DFT results

LDA gives Zn2BaAs2 [No. 62] (under uniaxial strain of +3% in the [100] direction) a cell length a of 10.03 Å, a lattice constant b of 4.156 Å, a cell parameter along the c axis of 10.57 Å, a ρ_calc of 6.301 g/cm^3, an average nearest-neighbor distance ⟨dNN⟩ of 2.620 Å and a minimum distance from As to its nearest neighbors of 2.463 Å. Experiment gives Zn2BaAs2 (Pnma) a = 10.01, b = 4.246, c = 10.91 Å (diffraction, on the paper's own axes).

LDA predicts that Al3AsP2 [No. 156] (remark: without LO-TO splitting) has a highest phonon wavenumber at q = 0 (without LO–TO splitting) of 442 cm^-1.